rock salt potassium fluoride; r2SCAN+rVV10; cohesive energy: 3.87 eV per atom; vs measured: cohesive energy = 174 kcal/mol (total bonding energy per mole of formula units)
BaCu2GeS4 (space group P3121); r2SCAN+rVV10; cohesive energy: 4.33 eV per atom
MgS (space group F-43m); r2SCAN+rVV10; cohesive energy: 4.09 eV per atom; vs measured: MgS (Fm-3m): cohesive energy = 4.04 eV per atom (with the zero-point energy taken out)
KCu3S2 (space group C2/m); r²SCAN; cohesive energy: 3.65 eV per atom
CaCuP2O7 (space group P21/c); r2SCAN+rVV10; cohesive energy: 5.50 eV per atom
monoclinic TaNi3, on the r2SCAN structure; RPA; cohesive energy: 5.53 eV per atom
rock salt lanthanum monoselenide; r²SCAN; cohesive energy: 5.49 eV per atom; vs measured: cohesive energy = 1062 kJ/mol, or 5.503 eV per atom (extrapolated to 0 K from high temperature, Knudsen effusion mass spectrometry)
cotunnite-type lead bromide (space group Pnma); r²SCAN; cohesive energy: 2.89 eV per atom; vs measured: cohesive energy = 2.42 eV per atom (heats of formation)
huntite-type gadolinium iron borate; r²SCAN; cohesive energy: 6.22 eV per atom
3R-indium monoselenide, on the r2SCAN+rVV10 structure; diffusion Monte Carlo; cohesive energy: 3.23 eV per atom
RbSb (space group P212121); r²SCAN; cohesive energy: 2.22 eV per atom
beta-triniobium octabromide; r2SCAN+rVV10; cohesive energy: 4.05 eV per atom